Benchmark for U3Ga5 (Cmcm)

Density: calculated: r2SCAN meta-GGA 10.31 g/cm³ | expt.: 10.726 g/cm³ (Pu3Pd5 type, nearly single-phase sample)
Volume: calculated: r2SCAN meta-GGA 21.4 Å³/atom | expt.: 20.88 Å³/atom (diffraction)